PBE run on cubic Ca₂ZrHfO₆ [No. 225] finished: effective mass of electrons = 0.51 m_e
PBEsol run on hexagonal SnSiC₂ [No. 186], under uniaxial strain of -0.75% in the [11-20] direction finished: effective mass of electrons = 0.35 m_e
GLLB-SC run on monoclinic SiO₂ [No. 15], -4.5% strain along the [010] axis, no transverse cell relaxation finished: effective mass of electrons = 0.58 m_e; vs experiment: SiO2 (amorphous): electron mass 0.5 m_e (film, tunnelling effective mass, thermally grown thin oxide, Fowler-Nordheim tunnelling)
r2SCAN+rVV10 run on tetragonal SnGeO₂ [No. 99] finished: effective mass of electrons = 0.26 m_e
PBE run on trigonal W₂MoO₉ [No. 164], under uniaxial strain of -0.8% in the [0001] direction (remark: doubtful: the gap is so narrow that the bands may be inverted) finished: effective mass of electrons = 0.21 m_e
r2SCAN run on orthorhombic Li₂CdSnS₄ [No. 31], (010) biaxial strain, ε = +1.5% finished: effective mass of electrons = 0.28 m_e
PBE+D3(BJ) run on tetragonal SnSi₄C₅ [No. 119], [100]–[001] shear strain: +5.4% finished: effective mass of electrons = 0.30 m_e
r2SCAN+D4 run on cubic Cu₂O [No. 224] finished: effective mass of electrons = 0.90 m_e; vs experiment: electron mass 0.98 m_e (cuprite, cyclotron resonance)
PBEsol run on Al5C3N [P63mc] finished: effective mass of electrons = 0.34 m_e
GFN1-xTB (tight binding) run on tetragonal GeSi₉ [No. 82], fixed SnSi₉ cell (remark: doubtful) finished: effective mass of electrons = 0.39 m_e
SCAN run on β-GaSe [P63/mmc], +2.25% shear strain between [1-100] and [0001] (remark: doubtful) finished: effective mass of electrons = 0.13 m_e; vs experiment: unstrained GaSe (hexagonal, P63/mmc): electron mass 1.6 m_e (along c)
r2SCAN run on tetragonal CaO₂ [No. 139], fixed SrO₂ cell finished: effective mass of electrons = 1.00 m_e
MS2 run on AlBN2 [P-6m2], at 0.5 GPa finished: effective mass of electrons = 0.75 m_e
PBEsol run on orthorhombic BaCaZr₂O₆ [No. 25] finished: effective mass of electrons = 0.65 m_e
PBE run on monoclinic GeSi₅N₈ [No. 6], ε_biax = +1.5% in the (001) plane, all other strains zero finished: effective mass of electrons = 0.44 m_e
PBE run on rhombohedral Zn₂InGa₃O₈ [No. 166] finished: effective mass of electrons = 0.22 m_e